Rb$_3$AgO$_2$ (No. 72) / HSE06 hybrid DFT / calculated band gap 2.93 eV
inverse spinel MgIn$_2$S$_4$ (No. 74) / HSE06 hybrid DFT / calculated band gap 2.04 eV
MnTe$_2$ (No. 164) / HSE06 hybrid DFT / calculated band gap 0.00 eV
SO$_2$Cl$_2$ (No. 43) / HSE06 hybrid DFT / calculated band gap 5.52 eV
Li$_3$VS$_4$ (No. 121) / HSE06 hybrid DFT / calculated band gap 2.43 eV
La(SeO$_4$)Br (No. 7) / r2SCAN meta-GGA / calculated band gap 3.26 eV
Cs$_2$MgH$_4$ (No. 62), start: HSE06 / GW (G0W0 from HSE06) / calculated band gap 6.68 eV
SrBiO2Cl (Cmcm) / HSE06 hybrid DFT / calculated band gap 4.50 eV; vs experiment: band gap 3.5 eV (powder)
SrAl2Te4 (I422) / HSE06 hybrid DFT / calculated band gap 2.21 eV
arsenopyrite-type OsAsS / HSE06 hybrid DFT / calculated band gap 1.91 eV; vs experiment: band gap 1.3 eV (powder, 300 K, optical)
P4TeS4 (P21) / r2SCAN+D4 / calculated band gap 1.73 eV
GdPd (Cmcm) / r2SCAN meta-GGA / calculated band gap 0.00 eV
Ba$_2$ThTiO$_6$ (No. 225) / r2SCAN meta-GGA / calculated band gap 3.31 eV
Fe$_3$Cr$_3$O$_8$ (No. 166) / r2SCAN meta-GGA / calculated band gap 0.00 eV
Li$_3$BeO(PO$_4$) (No. 33) / r2SCAN meta-GGA / calculated band gap 6.31 eV
K$_2$CuAuCl$_6$ (No. 14) / HSE06 hybrid DFT / calculated band gap 0.67 eV
half-Heusler MnPtSn / DFT (PBE) / calculated band gap 0.00 eV
ThIF3 (P-6m2) / DD-r2SCANH with spin-orbit coupling / calculated band gap 4.21 eV
KRuO3 (R-3) / r2SCANh / calculated band gap 1.94 eV
Rb4ZnBi2 (C2221) / HSE06 hybrid DFT / calculated band gap 0.91 eV
RbAgS (No. 62) / r2SCAN+rVV10 / calculated band gap 2.45 eV
PbLa$_3$Te$_3$ (No. 5) / HSE06 hybrid DFT / calculated band gap 0.16 eV
NaSnC6 (P-3m1) / r2SCAN+rVV10 / calculated band gap 0.00 eV
Y$_4$GeTe$_4$ (No. 164) / HSE06 hybrid DFT / calculated band gap 0.27 eV